Calculated properties

gamma-MgH2 by DFT-r2SCAN -> mean atomic volume 10 Å³/atom; vs lab value: MgH2 (P42/mnm): volume 10.27 Å³/atom (diffraction)
Na3Ba2Se2Te2 (I4/mmm, tetragonal) by DFT-HSE06 -> electronic density of states near the Fermi level (within about 0.2 eV) 0.396 states/eV per atom